Computed values

PBEsol gives tetragonal NbTaO₅ in I4mm, no. 107 (at 4 GPa) a V/N of 18 Å³/atom.

revPBE predicts that Ni5CuBi2 in Amm2 has a formation energy per atom of 0.2 eV atom⁻¹.

BLYP gives orthorhombic Pt₂GeSi in Pmma, no. 51 an average DOS within approximately ±0.2 eV of the Fermi level of 0.182 states/eV per atom.

PBEsol predicts that monoclinic Ge₃SiO₈ in C2, no. 5 (-1% biaxial strain in the (001) plane) has a harmonic average of the effective mass of holes over crystal directions of 2.664 m_e, an energy relative to the unstrained structure of 0.577 meV/atom and a mean in-plane stress (negative in compression) of -0.453 GPa.

PET-OMat-S (machine-learned potential) gives olivine MnLiPO₄ (remark: not the ground state) a V/N of 11 Å³/atom. In experiments on it, the volume is 10.81 Å³/atom (diffraction).

PBEsol predicts that Ba2ZrTiO6 in P4mm has a lattice parameter a of 5.730 Å, a cell parameter along the c axis of 4.168 Å, a D_calc of 6.185 g/cm^3, a ⟨dNN⟩ of 2.130 Å, a shortest bond length from Ti to its first coordination sphere of 1.804 Å and a longest Ti–neighbour distance in the first coordination sphere of 1.971 Å.

r2SCAN gives Ru3Co2Ni3 in P-4m2 an average DOS within approximately ±0.2 eV of the Fermi level of 1.037 states/eV per atom, a spin polarization around the Fermi energy of -16.29 % and a largest local magnetic moment (spin contribution) of 1.835 Bohr magnetons.

PBEsol gives tetragonal Ga₂NP in P4̄m2, no. 115 a bulk modulus of 118 GPa.

PBEsol predicts that 2H-ScCuO₂ (-3% biaxial strain in the (0001) plane) (remark: doubtful) has an out-of-plane strain ε⊥ for the (0001) orientation of 1.696 %.

PET-OMat-S (machine-learned potential) gives β-HgS a V/N of 27 Å³/atom. As measured, it has a volume of 25.05 Å³/atom (diffraction).

PBEsol predicts that trigonal V₅ZrCN₅ in P3m1, no. 156 has a V/N of 9 Å³/atom.

r2SCAN predicts that rhombohedral HgSr₂B₂O₆ in R3̄m, no. 166 has a V/N of 13 Å³/atom.

PBE gives trigonal CuCeGeH in P3̄m1, no. 164 (on the lattice of CeCuSnH) a ⟨dNN⟩ of 2.195 Å and an average distance from the Ge site to its 4 nearest neighbors of 2.626 Å.

SevenNet-0 (machine-learned potential) predicts that BaRu2P2 in I4/mmm has a formation energy per atom of -1.0 eV atom⁻¹.

PBE+U gives triclinic Mo₂FeInO₈ in P1, no. 1 a formation energy per atom of -1.9 eV atom⁻¹.

LDA gives an isolated sheet of TiBr₂ (remark: doubtful: the gap is so narrow that the bands may be inverted) a harmonic average of the effective mass of holes over crystal directions of 1.751 m_e.

HSE06@PBE predicts that CdZn2O3 in Cm has a theoretical band gap of 1.7 eV.

LDA gives monoclinic InSc₂Y₂N₅ in Cm, no. 8 (remark: doubtful: it includes the strain energy of another functional's geometry) an energy difference ΔE with respect to the C2/m ordered configuration of -2.714 meV/atom.

LDA predicts that monoclinic Sn₃Sr₂BaO₆ in C2, no. 5 (-1.2% biaxial strain in the (001) plane) has a V/N of 17 Å³/atom.

PBEsol gives Nb2RuCu in P4mm (remark: without LO-TO splitting) a maximum zone-center phonon frequency (no LO-TO splitting) of 237 cm^-1.

PBE gives tetragonal Ti₃Zr₂N₅ in I4/mmm, no. 139 (-0.75% biaxial strain in the (001) plane) a V/N of 11 Å³/atom.

PET-OMat-S (machine-learned potential) predicts that tetragonal MoCSi in I4mm, no. 107 (-1.6% biaxial strain in the (001) plane) has a softest optical mode frequency at q = 0 (negative if unstable) of 177.8 cm^-1.

r2SCAN predicts that Ge6SeTe5 in Cm has a V/N of 27 Å³/atom.

PBE predicts that ramsdellite MnO2 in Pnma has a harmonic average of the effective mass of holes over crystal directions of 1.765 m_e and a largest local magnetic moment (spin contribution) of 2.597 Bohr magnetons. In the lab, MnO2 (rutile, P42/mnm) shows an ordered moment of 2.34 μB (for Mn, neutron scattering).

rVV10 gives monoclinic Mo₄S₃Te₅ in Cm, no. 8 (-3.6% uniaxial strain along [010]) a me* of 0.61 m_e.

HSE06@PBE gives an isolated sheet of SnSe₂ (-1.2% uniaxial strain in its plane, at right angles to a shortest lattice vector) an EA of 5.2 eV.

r2SCAN gives monoclinic GeSi₁₁ in C2, no. 5 a theoretical band gap of 0.8 eV.

GFN1-xTB (tight binding) predicts that monoclinic Al₂GaP₃ in Cm, no. 8 (+4.5% uniaxial strain along [001]) has a V/N of 22 Å³/atom.

r2SCAN gives shandite Sn₂Co₃S₂ (spins ferromagnetic) an average DOS within approximately ±0.4 eV of the Fermi level of 0.348 states/eV per atom, a spin polarization around the Fermi energy of 59.87 % and a largest local magnetic moment (spin contribution) of 0.426 Bohr magnetons. When Sn2Co3S2 (rhombohedral shandite, R-3m) is measured, the ordered moment is 0.3 μB (for Co, earlier transport measurements as cited).

PBE gives tetragonal NbScSr₂O₆ in P4/mmm, no. 123 a V/N of 14 Å³/atom.

r2SCAN gives Mg in I4/mmm (remark: doubtful) an average band velocity magnitude at EF of 10.62 10⁵ m/s.

PBEsol gives Sr2FeO3Cl in P4/nmm (-1.5% uniaxial strain along [110]) a lattice parameter a of 3.853 Å, a cell parameter along the c axis of 14.39 Å, a D_calc of 4.889 g/cm^3, a ⟨dNN⟩ of 2.238 Å, a shortest bond length from Fe to its first coordination sphere of 1.914 Å and a longest Fe–neighbour distance in the first coordination sphere of 1.950 Å. Measurements on unstrained Sr2FeO3Cl (P4/nmm) find a = 3.924, c = 14.298 Å (diffraction).